DFT results

Crystal	Symmetry	Case	Method	Remark	Result	observed
La4PAsSb2	P2/m, No. 10	+0.5% uniaxial strain along [001]	PET-OMat-S (machine-learned potential)	-	lowest optical phonon at the zone centre (negative if imaginary) 65.89 cm⁻¹	-
GeSn3Te3Se	Amm2, No. 38	-	PET-OMAD-S (machine-learned potential)	-	shear modulus (Hill average) 19.42 GPa; Young's modulus (Hill average) 50.11 GPa; Poisson's ratio (Hill average) 0.290; longitudinal speed of sound in a polycrystal 3.205 km/s; transverse speed of sound in a polycrystal 1.744 km/s; elastic Debye temperature 188.7 K	-
NbPt2	Immm, No. 71	+0.8% biaxial strain in the (001) plane	rVV10	-	volume 16.8 Å³ per atom	unstrained NbPt2 (Immm): volume 15.60 Å³/atom (diffraction)
Bi4SeTe5	C2/m, No. 12	-	PET-OMat-S (machine-learned potential)	-	volume 36.6 Å³ per atom	-
Sc3ZnIn2	P4/mmm, No. 123	-	HSE06	-	volume 21.1 Å³ per atom	-
Sb2SSeTe	P2_1/m, No. 11	-	MACE-MPA-0+D3(BJ) (machine-learned potential)	-	formation energy -0.26 eV per atom	-
RbYTe2	R-3m, No. 166	-	PBEsol	-	formation energy -1.39 eV per atom	-
SiGe4C	P3m1, No. 156	+0.75% uniaxial strain along [1-100]	r²SCAN	-	volume 18.8 Å³ per atom	-
HfZrCoNi	Amm2, No. 38	+2% biaxial strain in the (001) plane	HSE06	-	volume 16.2 Å³ per atom	-
In4Se3S3	Cm	-	optB88-vdW	doubtful: it includes the strain energy of another functional's geometry	formation energy -0.61 eV per atom	-
YAlO3	P2_1/m, No. 11	-	LDA	-	theoretical smallest direct gap 4.580 eV	-
CaAuAl	P-62m, No. 189	-	r2SCAN+SOC	-	density of states within about 0.2 eV of the Fermi level 0.501 states/eV per atom	-
RbNaZn2As2	P-3m1	-	PBEsol	without LO-TO splitting	highest zone-center phonon frequency 247 cm⁻¹	-
Mg2PbS3	P-3m1, No. 164	-	PBEsol	-	volume 20.1 Å³ per atom	-
Hf3TiGe2	Fmm2, No. 42	-	r²SCAN	-	mean distance from Ti to its 15 nearest neighbours 3.163 Å	-
Mg2Rh2Ge	C2/m, No. 12	-	LDA	-	density of states within about 0.4 eV of the Fermi level 0.422 states/eV per atom	-
Ga4Al4NAs7	R3m, No. 160	-	HSE06	-	formation energy -0.43 eV per atom	-
AlN	-	-2.25% biaxial strain in the (11-20) plane, other dimensions held	r²SCAN	-	theoretical band gap 5.22 eV	unstrained AlN (adamantine, P63mc): band gap 6.2 eV (300 K)
Hg3PtSn8	Pm-3m, No. 221	-	MS1	doubtful	density of states within about 0.4 eV of the Fermi level 0.532 states/eV per atom	-
AgCuZnGeS4	I-4, No. 82	-	HSE06	-	theoretical band gap 1.61 eV	-
SnBr2I2	C2/c, No. 15	-	LDA	-	mean electron effective mass 0.48 electron masses	-
Cu2InGaTe4	I-42m	+1.5% biaxial strain in the (001) plane	r2SCAN+D3(BJ)-ATM+SOC	-	energy relative to the unstrained cell 2.600 meV/atom; mean in-plane stress, positive in tension 0.956 GPa	-
P2O2Se	I4/mmm, No. 139	-	r²SCAN	without LO-TO splitting	highest zone-center phonon frequency 477 cm⁻¹	-
Ti2GeC	R3m, No. 160	-	MACE-MPA-0 (machine-learned potential)	-	volume 13.4 Å³ per atom	-